Computed values

## Ca3SnSe4 (P4/mmm), under biaxial strain of -0.8% in the (001) plane
HSE06 results
volume: 26.3 Å³/atom

## GaAlAsSb (Pmm2), -1.5% (001) biaxial strain, out-of-plane dimension fixed
LAK results
calculated band gap: 0.64 eV

## Lu2ZnTiO6 (R-3)
GGA-PBEsol results
remark: doubtful
mean electron mass: 1.86 m_e

## Ge2NiCl6 (P-3)
HSEsol results
largest spin moment on one atom: 1.692 μB

## ZrTe2 (R-3m), under biaxial strain of -0.5% in the (0001) plane
HSE06+D3(BJ) results
volume: 28.8 Å³/atom

## Ni3V2O8 (P-1)
MS0 results
largest spin moment on one atom: 1.688 μB
observed: Ni3V2O8 (Cmce): ordered moment 2.4 μB (single crystal, for Ni, 0.1 K, single-crystal neutron diffraction)

## MgFeF6 (R-3)
r²SCAN results
largest spin moment on one atom: 3.391 μB

## ordered Ba0.875Sr0.125O (P-6m2)
PBEsol+D3(BJ) results
hole mass (harmonic mean over directions): 0.827 m_e
highest zone-centre vibration of the computed cell: 451.0 cm⁻¹
energy of mixing from BaO and SrO in the P63/mmc structure: 11.56 meV/atom

## YZr2Au (P4mm)
HSE06 results
lowest optical phonon at the zone centre (negative if imaginary): 86.13 cm⁻¹

## SO3 (P21/c), under biaxial strain of +2.25% in the (001) plane
r2SCAN+D3(BJ) results
lowest optical phonon at the zone centre (negative if imaginary): 44.84 cm⁻¹

## Sn2Cd3STe4 (R3m)
r²SCAN results
calculated band gap: 0.42 eV

## Rb3SbSe4 (I-43m)
GGA-PBEsol results
remark: doubtful
mean electron mass: 0.66 m_e

## W8Al3C (P422)
r²SCAN results
density of states within about 0.4 eV of the Fermi level: 0.567 states/eV per atom

## Cu2AgVTe4 (P-42m)
r²SCAN results
hole mass (harmonic mean over directions): 0.454 m_e
shear modulus (Hill average): 15.10 GPa
Young's modulus (Hill average): 38.45 GPa
highest zone-centre vibration of the computed cell: 282.7 cm⁻¹
Poisson's ratio (Hill average): 0.273
longitudinal speed of sound in a polycrystal: 2.856 km/s

## BNbO4 (F-43m), +1% biaxial strain in the (001) plane
r²SCAN results
remark: without LO-TO splitting
top optical phonon: 1125 cm-1

## In2GaP3 (I-4m2)
LDA results
volume: 23.0 Å³/atom

## MgLi2SiTe4 (I-42m), uniaxial strain ε = -1% along [100]
r2SCAN+SOC results
volume: 30.3 Å³/atom

## CaY2Pt2Au (I4mm)
optB86b-vdW results
density of states within about 0.4 eV of the Fermi level: 0.567 states/eV per atom

## Ta10CoIr (C2/m)
r²SCAN results
net moment: 0.07 μB/atom

## Zr2NiSn (P21/m)
HSE06 results
volume: 19.9 Å³/atom

## TiCrN2 (C2/m)
r²SCAN results
net moment: 0.51 μB/atom

## Cd5ZnS5Te (Cm)
r²SCAN results
volume: 23.5 Å³/atom

## YGaAlAs3 (C2221)
HSE06 results
volume: 26.4 Å³/atom

## NaBa2O6I (Fm-3m)
HSE06 results
lattice constant a: 8.348 Å
density: 5.944 g/cm³
mean distance to the nearest neighbour: 2.132 Å
mean distance from Ba to its 12 nearest neighbours: 2.959 Å
observed: a = 8.338 Å (293 K, powder X-ray diffraction)